DFT results

When ZrOSe (001) (P213) (5.8 Å thick) is calculated with PBE, the electron affinity (EA) is 3.42 eV.
We ran HSE06@PBE on a sheet of WMoTe4 (C2/m) (1 layer) and found that its electron affinity (EA) is 3.26 eV.
We ran PBE+D3(BJ) on zinc-blende aluminum phosphide (110) (F-43m) (13.6 Å thick) and found that its electron affinity (EA) is 4.68 eV.
When a sheet of ZrSSe (P3m1) (5L) is calculated with HSE06@PBE (remark: doubtful), the electron affinity (EA) is 4.73 eV.
When a sheet of Pb4AgO4Cl (P4/n) (number of layers: 1) is calculated with LDA, the electron affinity (EA) is 2.97 eV.
We ran HSE06@PBE on a sheet of GaS and found that its electron affinity (EA) is 3.47 eV.
When VHfO4 (110) (I41md) (7.1 Å thick) is calculated with r2SCAN, the electron affinity (EA) is 5.11 eV.
We ran r2SCAN on ordered Ba0.5Sr0.5F2 (100) (P4/nmm) (4.2 Å thick) and found that its electron affinity (EA) is 0.64 eV.
We ran HSE06 on a sheet of 6H-cadmium iodide (P-3m1) (2L) and found that its electron affinity (EA) is 3.62 eV.
We ran HSEsol on a neutral vacancy on the sulfur sublattice in a sheet of Sb2STe2 (35-atom supercell) (remark: doubtful) and found that its electron affinity (EA) is 4.90 eV.
We ran LDA on the (111) face of diamond (carbon) (film thickness: 14.4 Å, termination: H) and found that its electron affinity (EA) is 0.98 eV.
When a sheet of Zr2HfSe6 (P-31m) (2L) is calculated with LDA, the electron affinity (EA) is 5.47 eV.
When a sheet of 3R-molybdenum disulphide (3L) is calculated with LDA (remark: doubtful), the electron affinity (EA) is 4.42 eV. Experimentally, MoS2 (P63/mmc) has an electron affinity of 4 eV.
We ran HSE06 on a sheet of tungsten disulfide (WS2) (P63/mmc) (number of layers: 1) and found that its electron affinity (EA) is 3.64 eV. Experiment gives WS2 (R3m) an electron affinity of 3.62 eV (film, 1 layer, inverse photoemission with UPS).
We ran HSE06 on ordered In0.5Ga0.5Sb (11-20) (P3m1) (8.9 Å thick) and found that its electron affinity (EA) is 3.63 eV.
When a sheet of gallium selenide (GaSe) (C2/m) (3L) is calculated with HSE06@PBE, the electron affinity (EA) is 3.57 eV. In experiments on GaSe (phase not stated), the electron affinity is 3.35 eV.
We ran LDA on orthorhombic zinc silicon nitride (100) (Pna21) (7.9 Å thick) and found that its electron affinity (EA) is 3.49 eV.
When the (11-20) face of barium hexafluorogermanate (BaGeF6) (R-3m) (3.7 Å thick) is calculated with PBE, the electron affinity (EA) is 2.90 eV.
We ran r2SCAN on B-tantala (001) (13.4 Å thick) and found that its electron affinity (EA) is 5.50 eV. When Ta2O5 (phase not stated) is measured, the electron affinity is 3.3 eV.
When a sheet of orthorhombic GeS (Pnma) (2 layers) is calculated with PBE, the electron affinity (EA) is 3.42 eV. In the lab, GeS (Pnma) shows an electron affinity of 4.11 eV (photoemission ionisation energy minus band gap).
We ran PBE+D3(BJ) on GaIn2N3 (11-20) (P3m1) (6.8 Å thick) and found that its electron affinity (EA) is 4.53 eV.
We ran PBE on c-boron nitride (110) (5.1 Å thick) and found that its electron affinity (EA) is 3.92 eV. Measurements on BN (cubic, F-43m) find an electron affinity of -0.3 eV.
When the (100) surface of GaAlAs2 (Pmn21) (10.1 Å film) is calculated with PBE, the electron affinity (EA) is 4.28 eV.
We ran HSE06@PBE on ordered Si0.5Sn0.5 (0001) (P-6m2) (film thickness: 13.9 Å, termination: H) and found that its electron affinity (EA) is 3.79 eV.